DFT results

crystal & space group & case & lab value & method & remark & result \\
\hline
Ag1 Cd1 P2 Y1 & P3m1 & - & - & r²SCAN+rVV10 & - & lowest zone-center optical phonon frequency 81 1/cm; highest optical phonon frequency for q → 0 including the nonanalytic term 303 1/cm \\
Ba4 Li1 Nb3 O12 & R3m & - & - & r2SCAN & - & ω$_{max}$(Γ) without LO-TO splitting 806 1/cm; position of the strongest Raman peak between 120 and 400 cm⁻¹ 194 1/cm; dS/dΩ of the strongest Raman line within 120–400 cm⁻¹ 232.7 10⁻⁹ per cm and steradian; total Raman scattering efficiency in the 120–400 cm⁻¹ range (excluding LO modes) 1137.2 10⁻⁹ per cm and steradian; fraction of the full spectrum's integrated Raman intensity due to the strongest line from 120 to 400 cm⁻¹ 12 % \\
Ba1 Sn4 Tl1 & P6/mmm & - & - & r²SCAN+rVV10 & - & formation energy -0.3 eV/atom \\
Au1 Na3 Te1 & P4/nmm & temperature: 300 & - & PET-OMAD, anharmonic (SCPH), static frequency at 300 K (on a structure that the potential relaxed and DFT didn't) & - & static-limit frequency of the softest q = 0 optical phonon at 300 K from SCPH with a machine-learned force field 16 1/cm \\
Co1 O3 Sr2 & C2/m & - & - & r2SCAN & - & formation energy -2.4 eV/atom \\
Cl6 Hg2 Sn1 & I-4 & - & - & r²SCAN+rVV10 & - & calculated band gap 2.0 eV \\
Ba2LaSbO6 & R-3 & - & - & HSE06 & - & electronic dielectric constant 3.84; lowest zone-center optical phonon frequency 36 1/cm; highest optical phonon frequency for q → 0 including the nonanalytic term 734 1/cm \\
Ca1 Li2 & Fd-3m & - & volume 28.94 Å³/atom (diffraction) & r2SCAN & - & mean atomic volume 28 A^3/atom \\
Hf1 O4 Pb1 & Pca2$_1$ & - & - & r2SCAN & - & calculated direct band gap 1.59 eV \\
Cu1 Ge1 La1 Te3 & Cmcm & - & - & r2SCAN & - & electronic dielectric constant 15.93 \\
O4 Rb3 Ta1 & P-1 & - & - & r²SCAN, of the electrons alone, at long wavelengths & - & optical birefringence 0.012; index of refraction 1.618 \\
Na2Be3Al2F14 & P-1 & - & - & r²SCAN+rVV10 & - & mean atomic volume 13 A^3/atom \\
B2 Br1 Cl1 Se6 Tl8 & Cm & - & - & DD-r²SCANH with spin-orbit coupling & - & calculated band gap 2.1 eV \\
K3 Nb1 S4 & I-43m & - & - & r²SCAN+D3 & - & net magnetic moment μ 0.0 Bohr magnetons per atom \\
BaZnAsH & P3m1 & - & - & derived from G0W0 from r²SCAN (with r²SCAN's spin-orbit coupling added) & - & calculated absolute difference between the G0W0+SOC band gap and 1.7 eV 0.20 eV \\
H6 Na1 Re1 Zr1 & F-43m & - & - & r2SCAN & - & mean atomic volume 9 A^3/atom \\
B4 Re1 Th1 & Cmmm & - & - & r2SCAN & - & mass per unit volume 11.46 g/cc; E$_{hull}$ (compound itself excluded from the hull) -17 meV/atom; cohesive energy 6.91 eV/atom; N(E$_F$) 0.21 per eV per atom \\
YbMgGa4 & P-6m2 & - & - & r2SCAN & - & formation energy -0.5 eV/atom \\
B5 Na1 O9 Sr1 & P1 & - & - & r²SCAN+rVV10 & - & static dielectric constant 6 \\
CsAuSe3 & C2/c & - & volume 31.67 Å³/atom (diffraction) & r²SCAN+rVV10 & - & mean atomic volume 31 A^3/atom \\
Hg2Sb4O5Br4 & C2/c & - & - & HISS & - & band gap calculated with HISS 3.46 eV; calculated difference between the lowest direct and fundamental band gaps (E$_{dir}$ − E$_g$) in HISS 0.00 eV \\
La3Ge & Pm-3m & - & - & linear response in PBEsol & - & electron-phonon mass enhancement parameter λ 1.50 \\
Al3 Mg1 Pd4 & Im-3m & - & - & r2SCAN & - & net magnetic moment μ 0.0 Bohr magnetons per atom \\
KLaS2 & R-3m & - & - & r2SCAN & - & electronic dielectric constant 4.35; lowest zone-center optical phonon frequency 96 1/cm; highest optical phonon frequency for q → 0 including the nonanalytic term 290 1/cm; ω$_{min}$ of the polar optical modes 150 1/cm; static birefringence 1.04 \\
Ba5 Ga5 Sn1 & P-6m2 & - & - & r2SCAN & - & formation energy -0.6 eV/atom \\
O5 Te2 Zn1 & Pbcn & - & - & HSE06 & - & calculated direct band gap 3.34 eV \\
SnSO$_4$ (tin(II) sulfate) & Pnma & - & - & r²SCAN, of the electrons alone, at long wavelengths & - & index of refraction 1.784; optical birefringence 0.083 \\
Ga1 Ge1 K1 & P6$_3$/mmc & - & - & r2SCAN & - & formation energy -0.3 eV/atom \\
AgLuTe2 & P3m1 & - & - & r2SCAN & without LO-TO splitting & highest optical phonon frequency at Γ 160 1/cm \\
Br1 Cl1 I6 Rb2 & P-1 & - & - & r²SCAN+rVV10 & - & formation energy -0.8 eV/atom \\
Ga2 N3 Sc1 & Cmc2$_1$ & - & - & HSE06 & - & mean atomic volume 12 A^3/atom \\
Li3Lu(BO3)2 & P-3 & - & - & r2SCAN & - & electronic dielectric constant 2.87; lowest zone-center optical phonon frequency 110 1/cm; highest optical phonon frequency for q → 0 including the nonanalytic term 1383 1/cm; average frequency of the IR-active modes 159 1/cm \\